PBEsol predicts that tetragonal HZO (P4̄m2, no. 115) has a static dielectric constant of 55.3. When Hf0.5Zr0.5O2 (alloy, mixed orthorhombic/tetragonal) is measured, the static permittivity is 36 (298 K, 10 nm ALD film, oxygen-rich (10 s ozone dose), 1 kHz, zero bias, small-signal capacitance).

GW (G0W0@PBE) predicts that sinoite (disilicon dinitride oxide) (under uniaxial strain of -2% in the [100] direction) has a calculated smallest direct gap of 7.103 eV.

PBEsol predicts that tetragonal La₂Bi (I4/mmm, no. 139) (+2.25% (001) biaxial strain, out-of-plane dimension fixed) has a calculated band gap of 0.00 eV.

r2SCAN gives rhombohedral copper chromium disulfide (R3m, no. 160) (+3% (0001) biaxial strain, out-of-plane dimension fixed) a net magnetic moment of 0.75 μB per atom.

PBEsol predicts that luzonite AlGa₃As₄ (P4̄3m, no. 215) has a volume of 22.8 Å³ per atom.

r2SCAN gives rhombohedral tungsten carbide (R3m, no. 160) a density of states within about 0.2 eV of the Fermi level of 0.400 states/eV per atom and a mean Fermi velocity of 4.649 10⁵ m/s.

revPBE+D3(BJ) predicts that monoclinic magnesium metagermanate (C2/m, no. 12) (remark: doubtful: it includes the strain energy of another functional's geometry) has a formation energy of -2.11 eV per atom. Experimentally, MgGeO3 (phase not stated) has a formation enthalpy of -1208.3 kJ/mol (298 K).

PET-OMat-S (machine-learned potential) gives rhombohedral HgMgSe₂ (R3m, no. 160) a formation energy of -0.71 eV per atom.

r2SCAN gives orthorhombic HAuO₂ (Pnma, no. 62) (pressure: 10 GPa) a volume of 9.9 Å³ per atom.

PBEsol gives Hf2Ge2SeS (P4mm) (remark: doubtful: it includes the strain energy of another functional's geometry) a formation energy of -1.09 eV per atom.

MACE-MPA-0 (machine-learned potential) predicts that tetragonal Pb₅SSe₄ (I4/mmm, no. 139) (-1.5% (110) biaxial strain) has a volume of 28.9 Å³ per atom.

PET-OMAD-S+D3(BJ) (machine-learned potential) predicts that monoclinic Y₂ScInN₄ (Cm, no. 8) has a volume of 12.8 Å³ per atom.

PBEsol gives orthorhombic TaNi₃Cu₃Ga (Pmmm, no. 47) (under uniaxial strain of -2.4% in the [100] direction) a lattice constant a of 3.589 Å, a lattice constant b of 3.849 Å, a lattice constant c of 6.938 Å, a density of 10.69 g/cm³, a mean distance to the nearest neighbour of 2.483 Å and a shortest distance from Ga to its first shell of neighbours of 2.474 Å.

PBE predicts that tetragonal CoCu (I4₁/amd, no. 141) has a density of 8.911 g/cm³, a mean distance to the nearest neighbour of 2.514 Å, a lattice constant a of 3.615 Å, a lattice constant c of 6.988 Å and a mean distance from the Co site to its 12 nearest neighbours of 2.528 Å.

PBE+D3 gives bcc antimony a density of states within about 0.2 eV of the Fermi level of 0.616 states/eV per atom and a mean Fermi velocity of 14.42 10⁵ m/s.

r2SCAN gives tetragonal Cs₂TaNbO₆ (P4/mmm, no. 123) (remark: doubtful) a hole mass (harmonic mean over directions) of 0.611 m_e.

r2SCAN predicts that an isolated sheet of TiSnSSe₃ has a work function of 5.86 eV.

PET-OMat-S (machine-learned potential) predicts that hexagonal tin carbide (P6₃mc, no. 186) has a volume of 16.4 Å³ per atom.

LDA predicts that monoclinic SnWS₄ (P2/m, no. 10) has a volume of 19.5 Å³ per atom.

PBE+rVV10L gives tetragonal Rb₃Na₂Br₅ (I4/mmm, no. 139) a calculated band gap of 3.67 eV.

HSE06@PBE predicts that WMoO6 (P4cc) (+1.5% uniaxial strain along [001]) has a calculated smallest direct gap of 2.477 eV.

PBE predicts that Pb2CGe (R3m) has a volume of 25.9 Å³ per atom.

GW (G0W0@PBEsol) gives monoclinic Mo₄S₅Se₃ (Pm, no. 6) (25% unlike-species pairs, Pm ordering) a calculated smallest direct gap of 1.516 eV.

PBEsol+SOC predicts that rocksalt rubidium iodide (pressure: 0.5 GPa) has a calculated smallest direct gap of 3.469 eV. When RbI (rocksalt, Fm-3m) at ambient pressure is measured, the band gap is 6.1 eV.